{"formula": "cubic Co4CuSe8", "sg": "F-43m, #216", "case": "[001] axis strained uniaxially by -1.2%", "xc": "vdW-DF3-opt1", "density of electronic states g(E) within roughly 0.4 eV on either side of the Fermi level [states/eV per atom]": 0.531, "strain energy per atom [meV/atom]": 0.604, "uniaxial stress (tension positive) [GPa]": -0.767}
{"formula": "orthorhombic tridymite (silica)", "sg": "C222_1, #20", "xc": "rev-vdW-DF2", "V/N [A^3/atom]": 14.3, "measured": "volume = 15.08 Å³/atom (diffraction)"}
{"formula": "rhombohedral In6AlSb7", "sg": "R3m, #160", "case": "uniaxial strain ∥ [1-100]: +1.5%, transverse dimensions constant", "xc": "r2SCAN", "strain energy per atom [meV/atom]": 1.887, "uniaxial stress (tension positive) [GPa]": 1.173}
{"formula": "tetragonal NbW4Mo5", "sg": "P4/mmm, #123", "case": "[001] axis strained uniaxially by +1%", "xc": "PBEsol", "strain energy per atom [meV/atom]": 1.978, "uniaxial stress (tension positive) [GPa]": 4.256}
{"formula": "orthorhombic MoSnSe4", "sg": "Imm2, #44", "case": "at the lattice parameters of ZrSnSe4", "xc": "r2SCAN+rVV10", "mean NN distance [Å]": 2.567, "average distance from the Mo site to its 8 nearest neighbors [Å]": 2.732}
{"formula": "monoclinic CsVSe2", "sg": "C2/c, #15", "case": "spin polarization neglected", "xc": "PBEsol", "density of electronic states g(E) within roughly 0.4 eV on either side of the Fermi level [states/eV per atom]": 0.674, "energy relative to the solution obtained from ferromagnetic initial spins [meV per V atom]": 13.08}
{"formula": "monoclinic Mo2S3 (molybdenum sesquisulfide)", "sg": "P2_1/m, #11", "case": "[010] axis strained uniaxially by +1.5%", "xc": "mBEEF", "density of electronic states g(E) within roughly 0.2 eV on either side of the Fermi level [states/eV per atom]": 0.406}
{"formula": "SmBi2O4Cl", "sg": "P4/mmm", "xc": "r2SCAN", "remark": "doubtful: the cell isn't fully relaxed", "heat of formation [eV per atom]": -2.10}
{"formula": "MgGeTl2In2O8", "sg": "Cm", "xc": "GAM", "calculated band gap E_g [eV]": 0.76}
{"formula": "orthorhombic Mo5Pd", "sg": "Cmmm, #65", "xc": "PBEsol", "V/N [A^3/atom]": 15.2}
{"formula": "orthorhombic CeNi", "sg": "Cmcm, #63", "case": "uniaxial strain ∥ [010]: +1%, transverse dimensions constant", "xc": "HSE06", "calculated band gap E_g [eV]": 0.00, "measured": "unstrained CeNi (Cmcm): band gap = 0 eV (a metal, no gap)"}
{"formula": "hexagonal Os6BSi2", "sg": "P-62m, #189", "case": "at the lattice parameters of Fe6BSi2", "xc": "PBEsol", "calculated band gap E_g [eV]": 0.00}